{"formula": "LN-type zinc metatitanate", "xc": "HSE06+BSE", "binding energy of the lowest direct exciton [eV]": 0.615, "energy of the lowest bright exciton [eV]": 4.202, "refractive index at 589 nm with excitons": 2.350}
{"formula": "WNi3Pt", "sg": "Cm", "xc": "r2SCAN meta-GGA", "density [g/cm³]": 14.86, "mean distance to the nearest neighbour [Å]": 2.534, "lattice constant a [Å]": 8.142, "lattice constant b [Å]": 3.621, "lattice constant c [Å]": 5.825, "β of the conventional cell [°]": 133.8}
{"formula": "Zn2SSe", "sg": "P3m1", "case": "biaxially strained by +1% in the (0001) plane", "xc": "DD-RSH-CAM", "computed smallest direct gap [eV]": 3.118}
{"formula": "Ta2HfAl9", "sg": "Fmmm", "xc": "MACE-MPA-0 (machine-learned potential)", "shear modulus (Hill average) [GPa]": 105.1, "Young's modulus (Hill average) [GPa]": 254.5, "Poisson's ratio (Hill average)": 0.211, "longitudinal speed of sound in a polycrystal [km/s]": 6.456, "transverse speed of sound in a polycrystal [km/s]": 3.908, "elastic Debye temperature [K]": 513.0}
{"formula": "sulvanite Cu3NbS4", "sg": "P-43m", "xc": "DFT (PBEsol)", "volume [Å³/atom]": 19.9, "observed": "volume = 20.80 Å³/atom (294 K, diffraction)"}
{"formula": "Sc4CSe3", "sg": "Cmmm", "xc": "TM", "density of states within about 0.2 eV of the Fermi level [states/eV per atom]": 0.365}
{"formula": "La-Mg-Ag compound LaMg2Ag4", "sg": "I4/mmm", "xc": "r2SCAN meta-GGA", "density [g/cm³]": 7.047, "mean distance to the nearest neighbour [Å]": 2.841, "lattice constant a [Å]": 7.178, "lattice constant c [Å]": 5.661, "mean distance from the La site to its 20 nearest neighbours [Å]": 3.544}
{"formula": "MgLa2Zn3Al4", "sg": "P-4m2", "xc": "AM05", "density of states within about 0.2 eV of the Fermi level [states/eV per atom]": 0.299}